Hf3MoN4 (space group I4/mmm) / PET-OMAD-S (machine-learned potential) / incompressibility 249 GPa
CaMgO8Ti4 (space group Amm2) / HSE06 hybrid DFT / incompressibility 201 GPa
SmIr2Ge2 (space group I4/mmm) / MACE-MPA-0 (machine-learned potential) / incompressibility 142 GPa
AuPO4 (space group C2/c) / r2SCAN meta-GGA / incompressibility 33 GPa
ordered ZnSe0.2Te0.8 (space group I-4) / PET-OMAD-S (machine-learned potential) / incompressibility 50 GPa
half-Heusler MgPtSb / r2SCAN meta-GGA / incompressibility 106 GPa
CGe3Si2 (space group P3m1) / SG4 / incompressibility 95 GPa
Br3CdCl3KSb (space group P1) / PET-OMAD-S (machine-learned potential) / incompressibility 13 GPa
Cu2GeMgTe4 (space group I-4) / DFT (PBEsol) / incompressibility 51 GPa
ordered SrGa1.5Al0.5 (space group Cm) / PET-MAD-S 1.6 (machine-learned potential) / incompressibility 40 GPa
ScVO4 (scandium vanadate) (space group Cmcm) / r2SCAN meta-GGA / incompressibility 92 GPa; vs expt.: ScVO4 (zircon, I41/amd): bulk modulus = 178 GPa (300 K, high-pressure powder XRD)
AgMgZn2 (space group I4/mmm) / PET-MAD-S 1.6 (machine-learned potential) / incompressibility 74 GPa
CdPbBr6 (space group R-3) / BEEF-vdW / incompressibility 16 GPa
ScPO4 (scandium phosphate) (space group Cmmm) / DFT (PBEsol) / incompressibility 227 GPa
CoAgSn2 (space group P-3m1) / DFT (PBEsol) / incompressibility 101 GPa
ZrGeO4 (zirconium germanate) (space group Cmmm) / MACE-MPA-0 (machine-learned potential) / incompressibility 196 GPa; vs expt.: ZrGeO4 (I41/a): bulk modulus = 238 GPa
Au2CaSnSe2Te2 (space group C2) / DFT (PBEsol) / incompressibility 20 GPa
AlW2 (space group P-3m1) / HSE06 hybrid DFT / incompressibility 250 GPa
Al2Ga2InSb5 (space group Imm2) / DFT (PBEsol) / incompressibility 51 GPa
K4Na2PSb (space group P-6m2) / PET-OMat-S (machine-learned potential) / incompressibility 15 GPa
In3SnSr2 (space group Cm) / PET-OMAD-S (machine-learned potential) / incompressibility 36 GPa
CaGa2Ni2Sc (space group P-3m1) / MACE-MPA-0 (machine-learned potential) / incompressibility 65 GPa
Hg2MgTe4Zn (space group P-4m2) / PET-OMat-S (machine-learned potential) / incompressibility 35 GPa
PdAl2Se4 (space group I-42m) / DFT (PBEsol) / incompressibility 40 GPa
Hg3Al3S3IBr2 (space group P31m) / PET-OMat-S+D3(BJ) (machine-learned potential) / incompressibility 20 GPa
AuPb (space group P21/m) / PET-OMat-S (machine-learned potential) / incompressibility 60 GPa
S3Sn2TaTe3 (space group P3m1) / rVV10 / incompressibility 35 GPa
Al3In2N7Sc2 (space group R3m) / PET-OMat-S (machine-learned potential) / incompressibility 197 GPa
Zr3V3C2N4 (space group P3m1) / DFT (PBEsol) / incompressibility 280 GPa
Pd2Ga3 (space group P-3m1) / HSE03 / incompressibility 118 GPa
LiPtAl2 (space group Fm-3m) / DFT (PBEsol) / incompressibility 134 GPa
C2PTi3 (space group P63/mmc) / DFT (PBEsol) / incompressibility 219 GPa